At the r2SCANh level, tetragonal Al2CS [#122] shows a formation energy of -0.74 eV/atom.
At the DFT (r2SCAN) level, tetragonal Ga2MgSc [#123] shows a formation energy of -0.49 eV/atom.
At the r2SCAN+rVV10 level, Sb3Te2 [R-3m] shows a formation energy of -0.05 eV/atom.
At the DFT (r2SCAN) level, triclinic Bi6FeNb3O18 [#1] shows a formation energy of -1.98 eV/atom.
According to r2SCAN+rVV10, rhombohedral RhS3Si [#148] has a formation energy of -0.60 eV/atom.
According to r2SCAN+rVV10, rhombohedral RuSn15Te16 [#160] has a formation energy of -0.22 eV/atom.
At the DFT (r2SCAN) level, tetragonal Cl2Co2O4Sr3 [#139] shows a formation energy of -2.28 eV/atom.
At the DFT (r2SCAN) level, orthorhombic Ga4Hf5 [#62] shows a formation energy of -0.52 eV/atom.
According to r2SCAN+rVV10, orthorhombic Rb2Se3 [#36] has a formation energy of -0.96 eV/atom.
At the HSE06+D3 level, rhombohedral gallium(II) telluride (GaTe) [#160] shows a formation energy of -0.40 eV/atom. Experiment gives GaTe (C2/m) a formation enthalpy of -78 kJ/mol (298 K, calorimetry).
At the DFT (r2SCAN) level, cubic CuLi2Sn [#225] shows a formation energy of -0.16 eV/atom.
According to DFT (r2SCAN), BaSr7Mn4Ge8O4S24 [Cm] has a formation energy of -1.47 eV/atom.
At the DFT (r2SCAN) level, Ag18Bi5WSe18 [P1] shows a formation energy of -0.16 eV/atom.
According to DFT (r2SCAN), tetragonal CrPt2 [#139] has a formation energy of -0.41 eV/atom.
According to r2SCAN+rVV10, hexagonal CaIn2Sb2 [#194] has a formation energy of -0.57 eV/atom.
At the DFT (r2SCAN) level, tetragonal Bi8Ge5O24Pb [#82] shows a formation energy of -1.50 eV/atom.
According to DFT (r2SCAN), orthorhombic Ge6Rh3RuY [#35] (spin-paired calculation) has a formation energy of -0.59 eV/atom.
According to optB86b-vdW, tetragonal magnesium germanium arsenide (MgGeAs2) [#122] has a formation energy of -0.27 eV/atom.
According to DFT (r2SCAN), cubic CdNSc3 [#221] has a formation energy of -1.12 eV/atom.
At the r2SCAN+rVV10 level, rhombohedral InScTe2 [#166] shows a formation energy of -0.99 eV/atom.
According to DFT (r2SCAN), tetragonal MnP2Pd7 [#139] has a formation energy of -0.51 eV/atom.
According to r2SCANh, triclinic Ge8O47STe8Zn8 [#1] has a formation energy of -1.39 eV/atom.
According to r2SCANh, alpha-manganese molybdate [#12] has a formation energy of -2.16 eV/atom. Experiment gives it a formation enthalpy of -2.058 eV/atom (298 K, solution calorimetry).
At the DFT-PBEsol level, Fe8Al3 [R-3m] shows a formation energy of -0.18 eV/atom.
At the r2SCAN+rVV10 level, Nb5S2 [I4/mmm] shows a formation energy of -0.68 eV/atom.
At the r2SCAN+U level, triclinic copper metavanadate (CuV2O6) [#2] shows a formation energy of -1.99 eV/atom.
According to DFT (r2SCAN), orthorhombic Ca4Ge3Ni4 [#63] has a formation energy of -0.53 eV/atom.
According to r2SCAN+rVV10, tetragonal Ga4GeSb2Se [#82] has a formation energy of -0.25 eV/atom.
At the hybrid DFT (HSE06) level, columbite-(Mn) (manganese niobate) shows a formation energy of -2.64 eV/atom.
At the DFT (r2SCAN) level, Nb3SeS3 [P63/m] shows a formation energy of -1.20 eV/atom.
At the DFT-PBEsol level, gamma-titanium aluminide shows a formation energy of -0.40 eV/atom. Experiment gives it a formation enthalpy of -72.7 kJ/mol.
At the DFT (r2SCAN) level, orthorhombic AlCa2F7 [#62] shows a formation energy of -4.09 eV/atom.